Simulation summary

| formula | symmetry | case | experiment | functional | remark | result |
|---|---|---|---|---|---|---|
| Fe2As | P4/nmm | Ni substituting for Fe (12-fold site), 1 in 16 | - | r2SCAN | - | ΔE_sub -0.26 eV |
| WMo2Si6 | C222 | - | - | PET-OMAD-S (machine-learned potential) | without LO-TO splitting | highest-frequency Γ mode without LO–TO splitting 409 cm⁻¹ |
| K2MgCl4(100) surface | No. 139 | 9.8 Å thick layer | - | HSE06@PBE | - | ionization energy 7.30 eV |
| AlTaCSi | No. 160 | point defect Ga_Si, sublattice concentration 1/7 | - | revTPSS | doubtful: it includes the strain energy of another functional's geometry | ΔE_sub 0.01 eV |
| ordered In0.75Al0.125Ga0.125Te | No. 38 | - | - | PBE0 | doubtful: it includes the strain energy of another functional's geometry | enthalpy of mixing ΔH_mix from the Cmcm end members In3GaTe4 and In3AlTe4 0.079 meV/atom |
| ordered Mg0.5Zn0.5O | No. 38 | point defect N_O (next to 2 Mg and 3 Zn), 1-in-16 doping, with -0.5% equibiaxial strain parallel to (10-10) | - | PBEsol | doubtful | total spin moment m_s of the cell 0.208 μB; maximum local spin moment 0.047 μB |
| Co2HfSi2 | I4/mmm | neutral Hf vacancy, 25-atom cell | - | PBEsol | - | DOS within ~0.4 eV of E_F 0.528 states/eV per atom |
| Ta3NbC4 | Pm-3m | - | - | PBE | - | incompressibility 319 GPa |
| AgGaNBr(11-20) surface | No. 160 | 10.0 Å thick layer | - | PBEsol | - | CBM depth below vacuum 5.55 eV |
| GaAlO3 | No. 148 | - | GaAlO3 (alloy, R-3c): band gap 6.45 eV (film, XPS energy-loss onset) | HSE06@PBE | - | theoretical bandgap 5.47 eV |
| ordered Hf0.5Ti0.5Ge(010) surface | No. 11 | 11.4 Å thick layer | - | PET-OMAD-S (machine-learned potential) | - | surface energy σ 1.65 J/m^2 |
| NaCuAs | No. 194 | neutral point defect Va_Na, supercell size: 24 atoms | - | PBE | - | mean outward displacement of first-shell atoms from the defect site -0.010 Å; largest atomic shift in the host crystal 0.032 Å |
| Ge3Si3N8 | P-6 | neutral N vacancy (next to 3 Si), 28-atom cell | - | HSEsol | - | theoretical max. energy gap near E_F 2.949 eV; theoretical HOMO-LUMO gap 0.000 eV; maximum local spin moment 0.105 μB |
| GaAlPSb | R3m | neutral Ga vacancy, under -2.25% of biaxial strain in the (0001) plane (on the ordered crystal's own axes), 28-atom cell | - | r2SCAN | - | DOS within ~0.4 eV of E_F 0.236 states/eV per atom |
| ordered W0.5Mo0.5Se0.5S0.5Te | No. 156 | neutral point defect Va_Mo (next to 3 Se and 3 Te), pure-element reservoirs, 36-atom supercell | - | rev-vdW-DF2 | - | defect formation enthalpy ΔH_f 3.85 eV |
| D023-ZrGa3 | I4/mmm | (100) surface, 10.0 Å film | - | PBE | - | mean NN distance 2.751 Å; geometric slab thickness excluding atomic radii 8.480 Å; shortest interatomic distance d_min 2.609 Å |
| ordered PbHf0.5Ti0.5O3 | No. 87 | - | - | r2SCAN | - | mean atomic volume 13.0 A^3/atom |
| ordered In0.75Ga0.25Te0.5Se0.5 | No. 156 | point defect Si_In (next to 1 Ga and 3 Te), 8.33% Si substitution | - | PBE+D3(BJ) | - | unit-cell edge length a 4.092 Å; c 16.90 Å; average distance from the impurity site to the 4 nearest atoms 2.571 Å; relative change in volume per atom -1.095 % |
| rhombohedral perovskite LaGaO3(11-20) surface | - | 11.1 Å thick layer | - | PBEsol+D3 | - | CBM depth below vacuum 3.49 eV |
| ordered Mg0.25Cd0.25Zn0.5O | No. 6 | - | - | PBE+D3(BJ) | - | average electron effective mass 0.17 m0 |
| argutite (GeO2) | - | (100)-oriented surface, 8.9 Å thick layer | - | LDA | - | ionization energy 8.75 eV |
| ordered Ga0.2Al0.8As(010) surface | No. 8 | 6.0 Å thick layer | - | optB88-vdW | - | CBM depth below vacuum 5.04 eV |
| L10 NiCu | P4/mmm | - | - | LDA | - | mean atomic volume 10.4 A^3/atom |
| Sc2InN3 | No. 164 | point defect Cd_In, sublattice concentration 1/6 | - | PBE | - | unit-cell edge length a 3.244 Å; c 15.82 Å; average distance from the impurity site to the 6 nearest atoms 2.408 Å; relative change in volume per atom 0.373 % |